Computed values

Compound; Space group; experiment; Method; Cell volume per atom [Å³/atom]
triclinic La2CP; P1, no. 1; -; r2SCAN meta-GGA; 22.7
PaPdPN; P4/nmm; -; r2SCAN meta-GGA; 15.6
monoclinic MgMn5I12; C2/m, no. 12; -; r²SCAN+U+rVV10; 34.0
monoclinic Ag5GeO4; P2_1/c, no. 14; volume = 14.56 Å³/atom (diffraction); r2SCAN meta-GGA; 14.6
monoclinic Ac2ZnRhO6; P2_1/c, no. 14; -; r2SCAN meta-GGA; 13.0
orthorhombic SrScPd2Al4; Amm2, no. 38; -; r2SCAN meta-GGA; 19.3
triclinic C14H17FO4; P-1, no. 2; -; r²SCAN+rVV10; 8.3
triclinic C14H17NO2S3; P-1, no. 2; -; r²SCAN+rVV10; 9.7
monoclinic Ba2PuSbO6; C2/m, no. 12; -; r²SCAN+U; 15.8
monoclinic K2ScU3O11; C2/c, no. 15; -; r²SCAN+U; 14.7
monoclinic CuSeO3; P2_1/c, no. 14; volume = 13.36 Å³/atom (diffraction); r²SCAN+U; 13.5
orthorhombic Ti2TaPt3; Imma, no. 74; -; r2SCAN meta-GGA; 15.6
triclinic C6H8O6U; P-1, no. 2; volume = 10.54 Å³/atom (293 K, diffraction); r²SCAN+rVV10; 10.2
HfMnPd14; P4/mmm; -; r2SCAN meta-GGA; 15.2
orthorhombic Ti4InN; Cmcm, no. 63; -; r2SCAN meta-GGA; 15.3
orthorhombic Cr2FeB2; Cmmm, no. 65; -; r2SCAN meta-GGA; 9.0
orthorhombic CaPd3B; Cmcm, no. 63; -; r2SCAN meta-GGA; 15.6
monoclinic NaCuUSe4; P2_1/m, no. 11; -; r2SCAN meta-GGA; 24.0
orthorhombic Ba4TeSe3; Pmmm, no. 47; -; r²SCAN+rVV10; 37.9
tetragonal Y2Rh2Bi; P4/mbm, no. 127; -; r2SCAN meta-GGA; 21.6
orthorhombic Sc2Cu; Pnma, no. 62; -; r2SCAN meta-GGA; 19.6
AgSb3Te4; I4/mmm; -; r²SCAN+rVV10; 29.3
orthorhombic BaPb; Cmcm, no. 63; -; r2SCAN meta-GGA; 41.8
trigonal YCuS2; P3m1, no. 156; YCuS2 (Pnma): volume = 21.06 Å³/atom (diffraction); r2SCAN meta-GGA; 20.2